First-principles data

* hexagonal diplatinum silicide(10-10) surface, 5.6 Å thin film: LDA electron work function 5.27 eV [experiment: Pt2Si (I4/mmm): work function = 5.6 eV]
* NiPSe3, sheet: optB86b-vdW (remark: not the ground state) electron work function 5.07 eV
* LiFeP (P4/nmm), (100) surface, 5.5 Å film: PBEsol (remark: doubtful) electron work function 4.33 eV
* hexagonal Ni4InSb(11-20) surface (P-6m2, #187), 4.3 Å thin film: PBE electron work function 4.45 eV
* InGaSe3 (R3m), sheet, 3 layers: LDA (remark: doubtful) electron work function 6.25 eV
* 1T-titanium(IV) selenide, isolated sheet, N = 2 layers: r2SCAN+rVV10 electron work function 5.50 eV
* delafossite PdCoO2(11-20) surface, 4.3 Å thin film: LDA electron work function 5.06 eV [experiment: PdCoO2 (R-3m): work function = 7.8 eV (single crystal, (0001) face, scanning tunnelling microscopy)]
* WMoSi4, (010)-oriented film, ~8 Å slab cut parallel to {001} of the tetragonal parent structure, with As occupying the outermost Si sites: PBE electron work function 4.79 eV
* rhombohedral nickel sulphide(11-20) surface, 18.8 Å thin film: PBEsol electron work function 5.26 eV
* hcp palladium(0001) surface (P63/mmc, #194), 11.4 Å thin film: r2SCAN electron work function 5.27 eV [experiment: Pd (Fm-3m): work function = 5 eV (polycrystal, outgassed and annealed at high temperature in high vacuum)]
* Cu3Au-type Ni3Mn(111) surface, 8.1 Å thin film: PBEsol electron work function 4.95 eV
* monoclinic NbWS4 (Pm, #6), isolated sheet, 1-layer-thick film: optB88-vdW electron work function 6.14 eV
* orthorhombic CoCuGaAs(010) surface (Pmn21, #31), 17.3 Å thin film: RPBE electron work function 4.32 eV
* tetragonal LaPd2Sb2(100) surface (P4/nmm, #129), 6.9 Å thin film: PBEsol electron work function 4.11 eV
* AlTaTe4, isolated sheet: r2SCAN electron work function 4.94 eV
* Re3Co, (10-10)-oriented film, ~9 Å thick: PBE electron work function 4.68 eV